rhombohedral CS14 [R-3m] by HSE06+D3 -> volume 27.9 Å³/atom; vs measured: volume 25.30 Å³/atom (diffraction)
tetradymite-type Bi2Te2Se [R-3m], +1.5% uniaxial strain along [1-100], other dimensions held by rVV10 -> energy relative to the unstrained cell 1.689 meV/atom, uniaxial stress, positive in tension 1.042 GPa
cubic Lu3AlO [Pm-3m] by HSE06 hybrid DFT (remark: doubtful: it includes the strain energy of another functional's geometry) -> formation energy -1.30 eV/atom
triclinic SrAg2SiO3Se [P1] by HSE12 -> mean electron effective mass 0.28 m_e
rhombohedral RbI [R3m] by r2SCAN+D3(BJ)-ATM -> volume 49.5 Å³/atom; vs measured: RbI (Fm-3m): volume 49.47 Å³/atom (diffraction)
trigonal Ga4Al4P5As3 [P3m1] by DFT (PBEsol) -> formation energy -0.43 eV/atom
In6Se5S [P3m1] by DFT-LDA -> calculated smallest direct gap 0.207 eV
orthorhombic BaGa4O7 [Pmn2_1], -0.5% biaxial strain in the (001) plane by HSE06 hybrid DFT -> calculated band gap 4.65 eV
cubic MnRuRhGe [F-43m] by DFT-LDA -> volume 13.0 Å³/atom
monoclinic MoBr4 [C2/m], +1.6% uniaxial strain along [001], other dimensions held by HISS -> largest spin moment on one atom 0.943 μB
ThSi2-type YSi2 by WC -> volume 18.8 Å³/atom; vs measured: YSi2 (P6/mmm): volume 17.53 Å³/atom (diffraction)
SrPtSn [P213] by DFT (PBEsol) -> formation energy -0.79 eV/atom
Bi2Si3O9 [P63/m], at 6 GPa by DFT (PBEsol) -> mean electron effective mass 1.03 m_e
rhombohedral GdYP2 [R-3m], -1.2% biaxial strain in the (0001) plane by DFT (PBEsol) -> calculated band gap 0.00 eV
orthorhombic BaCuZn2 [Cmcm], -0.75% uniaxial strain along [100] by DFT (PBEsol) -> volume 21.9 Å³/atom
tetragonal La2Pd4GaAl3 [P-4m2], -3.6% uniaxial strain along [001] by LDA+SOC -> uniaxial stress, positive in tension -2.256 GPa
tetragonal Mo4Ir [I4/m] by DFT (PBEsol) -> density of states within about 0.2 eV of the Fermi level 1.108 states/eV per atom, shear modulus (Hill average) 84.52 GPa, Young's modulus (Hill average) 231.2 GPa, elastic constant C11 429.0 GPa, elastic constant C12 187.4 GPa, elastic constant C13 265.6 GPa
Fe5Ni6Si [C2/m] by MACE-MPA-0 (machine-learned potential) -> volume 11.3 Å³/atom
rhombohedral Y3MoO6 [R-3], +3% biaxial strain in the (10-10) plane by r2SCAN meta-GGA (remark: doubtful: the gap is so narrow that the bands may be crossed or inverted) -> calculated band gap 0.13 eV
cubic YAs [Pm-3m], on the lattice of YSb by DFT (PBEsol) -> density of states within about 0.2 eV of the Fermi level 0.585 states/eV per atom
RaSr2Cd6As6 [P-31m] by DFT (PBEsol) -> formation energy -0.59 eV/atom
tetragonal Ba2Ni3PdP8 [P-4m2] by DFT (PBEsol) -> volume 17.7 Å³/atom
Mg5S2SeTe2 [Cm] by HSE06 hybrid DFT -> volume 27.3 Å³/atom
monoclinic K3BAs2 [C2/c] by HSE06 hybrid DFT -> calculated band gap 1.99 eV
rhombohedral Ni5Cu3 [R-3m] by MVS (remark: doubtful) -> spin polarisation near the Fermi level -78.09 %
monoclinic Cd3PCl3 [Pm], on the lattice of Cd3AsCl3 by vdW-DF3-opt2 -> calculated smallest direct gap 1.106 eV
trigonal Mg2Ga2Te2Se3 [P-3m1] by optPBE-vdW -> formation energy -0.70 eV/atom
trigonal CsKTeF6 [P312] by HSE06 hybrid DFT -> volume 24.3 Å³/atom
monoclinic SbP [C2/m], at 1 GPa by DFT (PBEsol) -> density of states within about 0.2 eV of the Fermi level 0.244 states/eV per atom, mean Fermi velocity 9.200 10⁵ m/s
monoclinic Rb3KCu2P2 [Pm] by HSE06 hybrid DFT -> calculated smallest direct gap 1.889 eV
tetragonal BeCN2 [I-42d], +1.5% biaxial strain in the (001) plane by HSE06 hybrid DFT -> strain normal to the (001) plane -0.786 %
orthorhombic Cs2PtBi2 [Cmcm], on the lattice of Cs2PtSb2 by DFT (PBEsol) -> calculated smallest direct gap 0.334 eV